DFT results

Within GGA-PBE, cubic perovskite SRO (remark: not the ground state) is found to have a density of states N(E) averaged over approximately EF ± 0.2 eV of 0.503 states/eV per atom and a DOS spin polarization near EF of 1.36 %.
Within revPBE, cubic strontium titanium oxide (at 6 GPa) is found to have a conduction-band effective mass of 0.58 m₀. In the lab, SrTiO3 (Pm-3m) shows an electron mass of 1.8 mₑ (roughly, a density-of-states mass, at light doping, below 9 K, from the electronic specific heat, on Nb-doped single crystals).
Within PBE+D3(BJ), GaAlSe₃ (space group C2/m) (remark: doubtful) is found to have a density of states N(E) averaged over approximately EF ± 0.2 eV of 0.039 states/eV per atom.
Al₂Ag₉Ni (space group P-3m1) (at 2.5 GPa) was studied in CHGNet 0.3.0 (machine-learned potential), where its mean atomic volume equals 16.7 Å³/atom.
Within GGA-PBEsol, ordered Mg₀.₄Cd₀.₂Zn₀.₄Te (space group Imm2) is found to have a mean atomic volume of 31.2 Å³/atom.
Within GGA-PBE, W2MoO9 (space group Cmmm) (+1.6% biaxial strain in the (100) plane) is found to have a cell length a of 7.425 angstrom, a b-axis length of 13.10 angstrom, a c-axis lattice parameter of 3.891 angstrom, a theoretical density of 5.334 g cm⁻³, a mean nearest-neighbor separation of 1.928 angstrom and a distance from tungsten to the closest atom in its first coordination shell of 1.914 angstrom.
Within DFT-LDA, Ge₂Sb₂S₅ (space group P-3m1) is found to have a direction-averaged hole mass mh (harmonic mean) of 0.367 m₀.
ordered Cd₀.₅Zn₀.₅O (space group P-4m2) (+2.4% equibiaxial strain in (001)) was studied in HSE, where its calculated band gap Eg equals 1.50 eV.
Within B3LYP, TiHfPbSrO₆ (space group Pmm2) (uniaxial strain ε = -3.6% along [100]) is found to have a calculated band gap Eg of 3.94 eV.
diamond-cubic Ge (space group Fd-3m) was studied in PET-MAD-S 1.6 (machine-learned potential), where its arithmetic mean of the Voigt and Reuss shear moduli equals 35.91 GPa, its Hill Young's modulus EH equals 89.77 GPa, its elastic tensor component C11 equals 95.18 GPa, its elastic tensor component C12 equals 42.14 GPa, its elastic tensor component C44 equals 43.99 GPa and its polycrystalline Poisson's ratio ν (Hill average) equals 0.250. In the lab, Ge (Fd-3m) shows a shear modulus of 56.46 GPa, a Young's modulus of 133 GPa (polycrystal, 298 K), a C11 of 129.2 GPa (single crystal, 293 K, ultrasonic), a C12 of 48.2 GPa (diamond, 298 K), a C44 of 67.3 GPa (single crystal, 298 K) and a Poisson's ratio of 0.278 (cubic).
Ruddlesden-Popper ZrSr₂O₄ (space group I4/mmm) (at 4 GPa) was studied in HSE06@PBE, where its calculated band gap Eg equals 5.15 eV.
Within DFT-LDA, InBN₂ (space group P-4m2) (remark: without LO-TO splitting) is found to have a top zone-centre optical mode of 897 1/cm.